- Ag1 C1 Zr2 (P6$_{3}$/mmc), -1% biaxial strain in the (0001) plane: DFT-PBEsol lattice constant a 3.226 Å, lattice constant c 14.74 Å, density 7.558 g/cm³, mean distance to the nearest neighbour 2.456 Å, shortest distance from C to its first shell of neighbours 2.262 Å, longest distance from C to its first shell of neighbours 2.262 Å
- AlB2-type YB2 (P6/mmm): DFT-PBEsol lattice constant a 3.272 Å, lattice constant c 3.819 Å, density 5.184 g/cm³, mean distance to the nearest neighbour 2.155 Å [measured: a = 3.304, c = 3.843 Å (polycrystal, X-ray diffraction), density = 5.07 g/cm³ (AlB2 type, X-ray density)]
- Cl1 Ni3 P1 Y2 (R3m), -2% uniaxial strain along [0001]: DFT-PBE lattice constant a 5.371 Å, lattice constant c 14.74 Å, density 5.686 g/cm³, mean distance to the nearest neighbour 2.388 Å, shortest distance from Y to its first shell of neighbours 2.716 Å, longest distance from Y to its first shell of neighbours 3.200 Å
- S2 Se1 (C2): PBE+D3(BJ) lattice constant a 7.142 Å, lattice constant b 4.295 Å, lattice constant c 9.291 Å, density 3.335 g/cm³, mean distance to the nearest neighbour 2.138 Å, β of the conventional cell 90.78 °
- Au2 Ge1 Na2 Pb1 (Cm), +3% biaxial strain in the (001) plane: DFT-PBE lattice constant a 11.20 Å, lattice constant b 4.768 Å, lattice constant c 7.691 Å, density 8.175 g/cm³, mean distance to the nearest neighbour 2.833 Å, shortest distance from Pb to its first shell of neighbours 2.900 Å
- HfTiTaN3 (P-3m1), -1.5% biaxial strain in the (0001) plane: DFT (LDA) lattice constant a 3.018 Å, lattice constant c 15.23 Å, density 12.42 g/cm³, mean distance to the nearest neighbour 2.141 Å, shortest distance from Ta to its first shell of neighbours 2.157 Å, longest distance from Ta to its first shell of neighbours 2.173 Å
- ordered K$_{0.5}$Li$_{0.5}$NbO$_{3}$ (R32), at 12 GPa: DFT-PBEsol lattice constant a 5.319 Å, lattice constant c 13.50 Å, density 4.938 g/cm³, mean distance to the nearest neighbour 2.012 Å, shortest distance from K to its first shell of neighbours 2.453 Å, longest distance from K to its first shell of neighbours 2.866 Å
- TaAsI (P-6m2): PBE+D3(BJ) lattice constant a 3.538 Å, lattice constant c 12.39 Å, density 9.465 g/cm³, mean distance to the nearest neighbour 2.711 Å
- Ga3AlAs4 (P3m1), at 2 GPa: DFT-PBE lattice constant a 4.022 Å, lattice constant c 13.24 Å, density 4.797 g/cm³, mean distance to the nearest neighbour 2.467 Å, shortest distance from Al to its first shell of neighbours 2.459 Å, longest distance from Al to its first shell of neighbours 2.470 Å
- Ba1 Ca1 O4 Ru1 (I4mm), -1% biaxial strain in the (001) plane: DFT-PBEsol lattice constant a 3.820 Å, lattice constant c 12.85 Å, density 6.065 g/cm³, mean distance to the nearest neighbour 2.114 Å, shortest distance from Ru to its first shell of neighbours 1.912 Å, longest distance from Ru to its first shell of neighbours 2.160 Å
- β-FeP4 (C2/c), -3% biaxial strain in the (001) plane: DFT-PBEsol lattice constant a 4.863 Å, lattice constant b 9.999 Å, lattice constant c 11.09 Å, density 4.427 g/cm³, mean distance to the nearest neighbour 2.131 Å, shortest distance from Fe to its first shell of neighbours 2.107 Å [measured: FeP4 (C2/c): a = 5.054, b = 10.407, c = 11.069 Å (crystal structure determination, on the paper's own axes); unstrained FeP4 (monoclinic, P21/c): density = 4.13 g/cm³ (298 K, X-ray density)]
- Lu6ZnSnC2 (P4/mmm): DFT-PBEsol lattice constant a 4.683 Å, lattice constant c 9.385 Å, density 10.15 g/cm³, mean distance to the nearest neighbour 2.529 Å